PBEsol run on Co₄Ir₂TaV₃ (Cmmm) (remark: doubtful: the cells may differ in a second way, such as a distortion that only some of them made, so their differences needn't come from the stated change) finished: relative energy E_rel (reference: Amm2 ordering) = -24.71 meV/atom
MACE-MPA-0 (machine-learned potential) run on Cd₂MgO₅Zn₂ (C222₁) finished: vt (polycrystal) = 2.345 km s⁻¹, Debye temperature (elastic) = 326.2 K
r²SCAN run on Al₂AsIn₄P₅ (P3m1) finished: directionally averaged hole effective mass (harmonic mean) = 0.269 m_0
PET-OMat-S (machine-learned potential) run on Al₃NiRu₂ (P4/mmm) finished: formation enthalpy = -0.67 eV/atom
r²SCAN run on C₃TiV₃ (R3m), -1.5% isotropic strain within the (0001) plane finished: calculated band gap = 0.00 eV
OFR2 run on B₂Cr (R3̄m), +2.4% isotropic strain within the (101̄0) plane finished: atomic volume = 8.1 Å³/atom; vs measured: unstrained B2Cr (P6/mmm): volume = 7.82 Å³/atom (diffraction)
HSE06+D3 run on S₃Zr (P2₁/m), -0.75% strain applied along the [001] axis finished: electron effective mass = 0.72 m_0
r²SCAN run on Br₆In₂KSc (R3), pressurized to 1.5 GPa (remark: doubtful) finished: atomic volume = 32.4 Å³/atom
MACE-MPA-0 (machine-learned potential) run on Ag₂AlAu (P4/mmm) finished: elastic stiffness constant C44 = 28.92 GPa, Poisson's ratio (Voigt–Reuss–Hill average) = 0.394, polycrystalline P-wave velocity = 3.331 km s⁻¹, vt (polycrystal) = 1.395 km s⁻¹, Debye temperature (elastic) = 182.1 K
PBEsol+SOC run on L12 Fe₃Ga finished: density of states within about 0.2 eV of the Fermi energy = 0.564 states/eV per atom, maximum local spin moment = 2.305 μ_B, maximum absolute site-resolved orbital moment m_orb = 0.059 μ_B; vs measured: Fe3Ga (Fm-3m): ordered moment = 1.5 μB (for Fe, 298 K, site A)
MS1 run on Ge₄Ni₃Pt₃ (Cm) finished: density of states within about 0.2 eV of the Fermi energy = 0.440 states/eV per atom
PET-OMat-S (machine-learned potential) run on Au₇W (Fm3̄m) finished: atomic volume = 17.7 Å³/atom
SevenNet-l3i5 (machine-learned potential) run on Cu2CdGeTe4 (I-4), -3% biaxial strain in the (001) plane finished: strain energy Es = 7.802 meV/atom, mean biaxial stress (tension positive) = -1.429 GPa
PET-MAD-S 1.6 (machine-learned potential) run on Hg₂Mg₂Se₅Zn (Imm2) (remark: without LO-TO splitting) finished: ω_max(Γ) = 322 1/cm
PBEsol run on Co₄Cu₃Ni₅ (Pmm2) finished: ρ = 9.373 g/cc, mean distance to the closest neighbouring atom = 2.447 Å, lattice parameter a = 3.456 Å, unit-cell edge length b = 3.508 Å, c = 10.52 Å, average distance from the Cu site to its 12 nearest neighbors = 2.468 Å
PBEsol run on In₂Lu₆Pd (P6̄2m) finished: atomic volume = 24.8 Å³/atom
PBEsol run on Cd₂SiTe₄ (I4̄2m) finished: lowest zone-center optical phonon frequency (negative if imaginary) = 43.41 1/cm, mean clamped-ion dielectric constant = 8.825, directionally averaged long-wavelength refractive index = 2.971
r²SCAN run on Cu₄PtRh₃ (P2/m), pressurized to 12 GPa finished: atomic volume = 12.4 Å³/atom
HSE06 run on Co₂CuGa₄Ir (R3̄m) finished: calculated band gap = 0.00 eV
r²SCAN run on Au₃CuEu₂Pb₄ (C222) (remark: doubtful: it includes the strain energy of another functional's geometry) finished: formation enthalpy = -0.31 eV/atom
PBEsol run on LaScAl2O6 (P-3m1), +1% uniaxial strain along [11-20] finished: atomic volume = 11.8 Å³/atom
rev-vdW-DF2 run on ZrPtSe2Te2 (Cm) finished: atomic volume = 25.5 Å³/atom
r²SCAN run on MgSn₂Y₃ (P4/mmm) finished: formation enthalpy = -0.53 eV/atom
PET-OMat-S (machine-learned potential) run on open-framework Si (Si24) (Cmcm), strained +1.12% in shear between [010] and [100] finished: strain energy Es = 0.387 meV/atom, shear stress = 0.507 GPa
MACE-MPA-0 (machine-learned potential) run on PtS₆Sn₂ (P3̄m1) (remark: doubtful: it includes the strain energy of another functional's geometry) finished: formation enthalpy = -0.37 eV/atom
PBEsol run on C15 Mo₂Zr (Fd3̄m) finished: incompressibility = 203 GPa; vs measured: bulk modulus = 200.4 GPa
r²SCAN run on In5GaAs4Sb2 (P3m1) finished: formation enthalpy = -0.30 eV/atom
LAK run on InNbRuSc (P4mm) finished: density of states within about 0.2 eV of the Fermi energy = 0.723 states/eV per atom, average Fermi velocity = 2.576 10⁵ m/s
MS-PBEl run on Cl₆Cs₂Ta (P3̄m1) finished: formation enthalpy = -1.62 eV/atom; vs measured: Cl6Cs2Ta (Fm-3m): formation enthalpy = -1.97 eV/atom (single crystal, 298 K)
PBEsol run on Zr2PdCu (P4/mmm) finished: Debye temperature (elastic) = 234.8 K
r²SCAN run on CdMg₃S₃Se (Pmm2) finished: atomic volume = 24.2 Å³/atom
PBEsol run on CoNi₃Ru₂Si₆ (P4mm) finished: density of states within about 0.4 eV of the Fermi energy = 0.463 states/eV per atom